With r²SCAN, we obtain for AlB2-type TiB2 (space group P6/mmm) an energy of formation of -1.11 eV per atom. When it is measured, the formation enthalpy is -71 kcal/mol (C32, hexagonal).
With PBE+U, we obtain for FeNi6O8 (space group R-3m) a volume of 9.9 Å³ per atom.
Calculations on chalcopyrite CdSiAs2 (ε_biax = +4.5% in the (001) plane, all other strains zero) with PBE yield a mean distance to the nearest neighbour of 2.538 Å, a shortest distance from As to its first shell of neighbours of 2.458 Å and a longest distance from As to its first shell of neighbours of 2.777 Å.
With PET-MAD-S 1.6 (machine-learned potential), we obtain for PbCdSeTe (space group R3m) a volume of 28.7 Å³ per atom.
With PET-OMat-S (machine-learned potential), we obtain for KPd2As2 (space group P4/mmm) an elastic constant C44 of 32.42 GPa, a Poisson's ratio (Hill average) of 0.287, a longitudinal speed of sound in a polycrystal of 3.902 km/s, a transverse speed of sound in a polycrystal of 2.134 km/s and an elastic Debye temperature of 258.3 K.
With Stillinger-Weber (force field), we obtain for Cd5SSe2Te2 (space group Imm2) (remark: without LO-TO splitting) a top optical phonon of 361 cm⁻¹.
Calculations on Fe2CuNi5 (space group Pmmm) with SevenNet-0 (machine-learned potential) yield a volume of 11.2 Å³ per atom.
Calculations on YNbO4 (space group Cmmm) (at 7.5 GPa) with PBE0 yield a calculated band gap of 4.53 eV. Experimentally, YNbO4 (C2/c) has an optical gap of 4.4 eV (at an unstated temperature, from Tauc plots of transmittance, on a single crystal).
With LDA, we obtain for alpha-Si3N4 (space group P31c) (+2.4% biaxial strain in the (0001) plane, other dimensions held) a mean distance to the nearest neighbour of 1.747 Å, a shortest distance from Si to its first shell of neighbours of 1.740 Å and a longest distance from Si to its first shell of neighbours of 1.767 Å.
With PBEsol, we obtain for cubic perovskite KPbBr3 (space group Pm-3m) a bulk modulus of 22 GPa.
Calculations on Zn3Sn2Te5 (space group C2/m) with WC yield a density of states within about 0.2 eV of the Fermi level of 0.227 states/eV per atom.
Calculations on ZnGeN2 (space group P21/c) with PET-MAD-S 1.6 (machine-learned potential) yield a volume of 11.9 Å³ per atom. In experiments on ZnGeN2 (Pna21), the volume is 11.40 Å³/atom (diffraction).
With HSE06@PBE, we obtain for rutile GeO2 (space group P42/mnm) ([100] axis strained uniaxially by +0.8%) a calculated smallest direct gap of 3.402 eV. Measurements on unstrained GeO2 (rutile, P42/mnm) find a band gap of 4.6 eV.
With r²SCAN+rVV10, we obtain for BaSiN2 (space group P-6m2) a density of states within about 0.2 eV of the Fermi level of 0.391 states/eV per atom and a mean Fermi velocity of 6.189 10⁵ m/s.
With r²SCAN+rVV10, we obtain for KNbO3 (space group Pm-3m) a Poisson's ratio (Hill average) of 0.237, a longitudinal speed of sound in a polycrystal of 8.861 km/s, a transverse speed of sound in a polycrystal of 5.202 km/s and an elastic Debye temperature of 736.3 K.
With LDA, we obtain for SnGeSSe (space group Pm) a calculated smallest direct gap of 0.787 eV.
With PBE+D3(BJ), we obtain for 2H-WSe2 (space group P63/mmc) (+2% biaxial strain in the (0001) plane) a volume of 20.4 Å³ per atom. When unstrained WSe2 (P63/mmc) is measured, the volume is 20.26 Å³/atom (diffraction).
Calculations on Li3SbNi2O6 (space group C2/m) with PBE+U yield a volume of 9.6 Å³ per atom. In experiments on it, the volume is 9.40 Å³/atom (298 K, diffraction).
With MACE-MPA-0 (machine-learned potential), we obtain for In4GaAsSb4 (space group Cm) a bulk modulus of 43 GPa.
Calculations on stishovite (SiO2) (space group P42/mnm) with CHGNet 0.3.0 (machine-learned potential) yield a shear modulus (Hill average) of 150.3 GPa, a Young's modulus (Hill average) of 363.4 GPa, an elastic constant C11 of 301.6 GPa, an elastic constant C12 of 145.2 GPa, an elastic constant C13 of 131.8 GPa and an elastic constant C33 of 484.3 GPa. As measured, it has a shear modulus of 220 GPa (ultrasonic sound velocities), a Young's modulus of 536.2 GPa (single crystal, Hill average of measured single-crystal constants), a C11 of 453 GPa (stishovite (rutile structure), 298 K), a C12 of 211 GPa (stishovite (rutile structure), 298 K), a C13 of 203 GPa (stishovite (rutile structure), 298 K) and a C33 of 776 GPa (stishovite (rutile structure), 298 K).
With PBEsol, we obtain for BaPbHf2O6 (space group Pmm2) a lattice constant a of 4.155 Å, a lattice constant b of 8.300 Å, a lattice constant c of 4.168 Å, a density of 9.212 g/cm³ and a mean distance to the nearest neighbour of 2.185 Å.
With PBEsol, we obtain for ordered W0.5Mo0.5N (space group Amm2) (remark: doubtful: it includes the strain energy of another functional's geometry) an energy relative to the P-6m2 order with 25% unlike pairs of 4.371 meV/atom.
With PBEsol, we obtain for HfNbCN (space group P4/mmm) (under biaxial strain of +1% in the (001) plane) a volume of 11.4 Å³ per atom.
With LDA, we obtain for SrRuS3 (space group Pm-3m) a net moment of 0.41 μB per atom.